Calculated properties

Sc2TaVAl2As2 (Pm); DFT (r2SCAN); N(E) within ~0.2 eV of EF: 0.302 states/eV per atom
WMoS₂Te₂, two-dimensional crystal, in-plane εxx = εyy = +3%; WC; calculated minimum direct band gap: 0.970 eV
GaAlSb2 (P-4m2); DFT (LDA); ΔHf: -0.15 eV atom⁻¹
tetragonal ordered Sc₀.₅Ga₀.₅N (P4/mmm); DFT-PBEsol; bulk modulus K: 207 GPa
trigonal ordered Ge₀.₈₇₅Sn₀.₁₂₅ (P3m1); DFT-PBE (remark: without LO-TO splitting); highest Γ-point phonon frequency: 264 cm^-1 [observed: Ge0.875Sn0.125 (alloy, diamond cubic, biaxially strained, Fd-3m): highest zone-centre phonon 295 cm⁻¹ (film, 125 K, Raman spectroscopy)]
Ag2MgPb (P63/mmc); DFT (LDA); N(E) within ~0.2 eV of EF: 0.283 states/eV per atom
Fe2Ru3Ni3 (Pmmm), +2.4% uniaxial strain along [010]; DFT-PBEsol; net spin moment: 0.78 μB per atom
tetragonal YInAlN₃ (I4mm), under 10 GPa; DFT-PBEsol; a-axis length: 3.236 Å; lattice parameter c: 13.12 Å; density: 6.592 g/cm3; ⟨dNN⟩: 2.071 Å; minimum first-shell distance around In: 2.109 Å; longest center-to-vertex distance in the In coordination polyhedron: 2.412 Å
orthorhombic Ni₃SSe₂ (Cmcm); DFT-PBE; ΔHf: -0.17 eV atom⁻¹
rhombohedral HgZnSn₂O₆ (R3), +1.2% biaxial strain parallel to (0001); DFT-PBE; volume per atom: 13.1 Å^3/atom
TlPbI3 (Cmcm), +3% shear strain between [001] and [100]; DFT-PBE; calculated minimum direct band gap: 2.164 eV [observed: unstrained TlPbI3 (Cmcm): band gap 2.3 eV]
cubic CuSrLaTeO₆ (F4̄3m); hybrid DFT (HSE06); calculated energy gap: 0.00 eV